Calculated properties

[DFT (PBE)] SrCaTi2O6 in I-42m: calculated electronic band gap = 2.3 eV
[HSE06@PBE] wurtzite gallium phosphide in P6_3mc: calculated electronic band gap = 2.0 eV; vs observed: GaP (wurtzite, P63mc): band gap = 2.13 eV (nanostructure, 4 K)
[PW91] CoPtSi2 in Pmn2_1, (100) surface, d_slab = 10.3 Å: calculated electronic band gap = 0.0 eV
[DFT (PBEsol)] LuCuNI in P3m1, (11-20) surface, d_slab = 7.4 Å: calculated electronic band gap = 1.4 eV
[DFT (PBE)] Na2PtO2 in Immm: calculated electronic band gap = 1.4 eV
[vdW-DF-cx] titanium monosilicide in Cmmm, (010) surface, d_slab = 12.7 Å: calculated electronic band gap = 0.0 eV; vs observed: bulk TiSi (Pnma): band gap = 0 eV (metallic, no gap)
[hybrid DFT (HSE06)] W4S3Se4Te in Cm: calculated electronic band gap = 1.3 eV
[PBEsol+D3(BJ)] zinc-blende ZnSe in F-43m, (110) surface, d_slab = 8.0 Å: calculated electronic band gap = 2.1 eV; vs observed: bulk ZnSe (sphalerite, F-43m): band gap = 2.58 eV (at Γ)
[DFT (PBEsol)] GaAl in Cmmm: calculated electronic band gap = 0.0 eV
[DFT (PBE)] Cu4OSe in P-43m: calculated electronic band gap = 1.2 eV
[hybrid DFT (HSE06)] Bi3SbSeTe5 in Cm: calculated electronic band gap = 0.4 eV
[PW91] Mg2ZnO3 in Immm: calculated electronic band gap = 2.7 eV
[PBEsol+D3(BJ)] RbAuS in Cmcm, (100) surface, d_slab = 16.5 Å: calculated electronic band gap = 1.9 eV
[DFT (r2SCAN)] HfTiSi2 in Pmc21: calculated electronic band gap = 0.0 eV
[hybrid DFT (HSE06)] ScBi2FeO6 in R3 (remark: not the ground state): calculated electronic band gap = 3.4 eV
[DFT (PBEsol)] sodium bismuth sulfide in Fdd2, (010) surface, d_slab = 11.6 Å: calculated electronic band gap = 0.9 eV; vs observed: NaBiS2 (alloy, Fm-3m): band gap = 1.4 eV (nanostructure, optical absorption)
[DFT (PBE)] vacancy-ordered double perovskite rubidium hexachloroplatinate: calculated electronic band gap = 1.9 eV
[revPBE] molybdenum phosphide in P6_3/mmc: calculated electronic band gap = 0.0 eV; vs observed: MoP (P-6m2): band gap = 0 eV (a metal, no gap)
[DFT (r2SCAN)] Sc2GaN3 in Cmc2_1, (100) surface, d_slab = 16.1 Å: calculated electronic band gap = 1.4 eV
[hybrid DFT (HSE06)] W3SeS5, two-dimensional structure: calculated electronic band gap = 2.4 eV
[vdW-DF] VMoS4 in P-1: calculated electronic band gap = 0.0 eV
[DFT (PBE)] hafnon (hafnium silicate): calculated electronic band gap = 5.4 eV; vs observed: HfSiO4 (amorphous): band gap = 6.0 eV
[PW91] tetrataenite (FeNi), (110) surface, d_slab = 7.0 Å: calculated electronic band gap = 0.0 eV
[GLLB-SC] PbSnS2 in P2_1/m (remark: doubtful: the cells may differ in a second way, such as a distortion that only some of them made, so their differences needn't come from the stated change): calculated electronic band gap = 1.2 eV; vs observed: PbSnS2 (Pnma): optical gap = 1.05 eV